First-principles data

ordered In0.5Ga0.5Se (space group R3m)
functional: r²SCAN+rVV10
calculated direct gap Eg^dir: 0.88 eV

CsSnI3 (space group C2/m)
functional: DFT-HSE06
calculated direct gap Eg^dir: 3.07 eV

Si2I5 (space group P-1)
functional: DFT-HSE06
calculated direct gap Eg^dir: 2.63 eV

LiBPO4F (space group Cc)
functional: DFT-HSE06
calculated direct gap Eg^dir: 8.69 eV

LaSc(BO3)2 (space group C2)
functional: DFT-HSE06
calculated direct gap Eg^dir: 6.39 eV

Rb2BaAs2 (space group P6_3/mmc)
functional: DFT-HSE06
calculated direct gap Eg^dir: 0.97 eV
mass density: 3.87 g/cm3
energy relative to the most stable decomposition products: -8 meV atom⁻¹

BaCaGe (space group Pnma)
functional: DFT-HSE06
calculated direct gap Eg^dir: 0.64 eV

PaOF3 (space group Cmcm)
functional: DFT-HSE06
calculated direct gap Eg^dir: 5.31 eV

HgAuF4 (space group P-1)
functional: DFT-HSE06
calculated direct gap Eg^dir: 2.97 eV

Bi2F9 (space group R-3)
functional: DFT-HSE06
calculated direct gap Eg^dir: 4.77 eV

Sr2FeNbO6 (space group Fm-3m)
functional: DFT-HSE06
calculated direct gap Eg^dir: 3.55 eV

Tl2SiSe3 (space group P-1)
functional: DFT-HSE06
calculated direct gap Eg^dir: 2.20 eV

LaLu2BiO6 (space group P2_1/m)
functional: DFT-r2SCAN
calculated direct gap Eg^dir: 3.77 eV

La3SbTe3 (space group R3c)
functional: DFT-HSE06
calculated direct gap Eg^dir: 1.00 eV

ordered K2.5Na0.5P (space group P-6m2)
functional: DFT-HSE06
calculated direct gap Eg^dir: 0.93 eV

SbOCl3 (space group P-1)
functional: r²SCAN+D4
calculated direct gap Eg^dir: 2.46 eV

HgSe (space group R-3)
functional: DFT-HSE06
calculated direct gap Eg^dir: 2.18 eV
expt.: HgSe (F-43m): band gap 0.0 eV (zero-gap material)

Rb2NaYCl6 (space group Fm-3m)
functional: DFT-HSE06
calculated direct gap Eg^dir: 6.50 eV

KTaS3 (space group P6_3mc)
functional: HSEsol
calculated direct gap Eg^dir: 0.66 eV
calculated band gap including spin-orbit coupling: 0.66 eV
mass density: 4.21 g/cm3
energy relative to the most stable decomposition products: 48 meV atom⁻¹

SrSiF6 (space group R-3m)
functional: DFT-PBE
calculated direct gap Eg^dir: 7.27 eV

Cs2AgCl4 (space group P4/mmm)
functional: DFT-HSE06
calculated direct gap Eg^dir: 1.75 eV
mass density: 3.05 g/cm3
energy relative to the most stable decomposition products: -12 meV atom⁻¹

BeTiN2 (space group Pnma)
functional: r²SCANh
calculated direct gap Eg^dir: 2.57 eV
mass density: 4.01 g/cm3

LiMo2S4F (space group P-3m1)
functional: DFT-HSE06
calculated direct gap Eg^dir: 2.10 eV

LiCr2F6 (space group C2/c)
functional: r²SCAN+U
calculated direct gap Eg^dir: 1.24 eV

Mg2OsH4 (space group Cmcm)
functional: DFT-HSE06
calculated direct gap Eg^dir: 2.99 eV

Ba2FeSbO6 (space group Cmmm)
functional: PBE+U
calculated direct gap Eg^dir: 1.52 eV

fergusonite LuNbO4 (space group C2/c)
functional: DFT-HSE06
calculated direct gap Eg^dir: 5.41 eV
mass density: 7.73 g/cm3
energy relative to the most stable decomposition products: -91 meV atom⁻¹

LiCuSc2Se4 (space group C2/m)
functional: r²SCAN+rVV10
calculated direct gap Eg^dir: 1.02 eV

Rb5TlO4 (space group P2_1/m)
functional: DFT-r2SCAN
calculated direct gap Eg^dir: 1.93 eV

PbCl2 (space group P6_3mc)
functional: DFT-HSE06
calculated direct gap Eg^dir: 4.81 eV
expt.: PbCl2 (Pnma): band gap 4.86 eV (probably a direct gap, at an unstated temperature, from optical spectra, on microcrystals embedded in NaCl)

LiInSnF6 (space group R3)
functional: DFT-r2SCAN
calculated direct gap Eg^dir: 4.40 eV

LiNiFeV2O8 (space group P-1)
functional: DFT-r2SCAN
calculated direct gap Eg^dir: 1.41 eV